Computed values

With DFT (PBE), we obtain for Ni1 Pt1 Si2 (Pmn2₁) ([010] axis strained uniaxially by +2.25%) a volume of 14.0 Å³/atom.

With DFT (LDA), we obtain for Cd3 Se1 Te2 (Imm2) (4 GPa) a calculated band gap of 0.74 eV.

Calculations on cubic KGeI₃ with HSE06@PBE yield a calculated smallest direct gap of 0.792 eV.

Calculations on ZrCl4 (C2/c) with PET-OMat-S+D3(BJ) (machine-learned potential) yield a volume of 27.4 Å³/atom. In the lab, ZrCl4 (P2/c) shows a volume of 27.82 Å³/atom (diffraction).

With DFT (PBEsol), we obtain for a 2D form of O4 Ti1 V1 (uniaxially strained in-plane by -0.75%, normal to a shortest lattice vector) a work function of 6.25 eV.

With DFT (LDA), we obtain for Mn2 Te3 (R-3c) ((0001) in-plane biaxial strain of +1.6%, no out-of-plane cell relaxation) a net magnetic moment of 0.00 μB/atom.

With rSCAN, we obtain for Cu1 Pd1 Pt1 Sn1 (F-43m) (with the lattice vectors of AgCuPtSn) a density of states within about 0.2 eV of the Fermi level of 0.406 states/eV per atom and a mean Fermi velocity of 8.737 10⁵ m/s.

Calculations on Cu2 In1 O4 Sc1 (C2/m) with DFT (PBEsol) yield a density of 5.563 g/cm³, a mean distance to the nearest neighbour of 1.899 Å, a lattice constant a of 11.57 Å, a lattice constant b of 3.247 Å, a lattice constant c of 5.654 Å and a β of the conventional cell of 99.57 °.